HSE12+SOC gives moncheite (PtTe$_2$) (-0.5% uniaxial strain along [11-20]) a computed bandgap energy of 0.00 eV. Experimentally, PtTe2 (layered 1T, P-3m1) has a band gap of 0.5 eV (monolayer, scanning tunneling spectroscopy).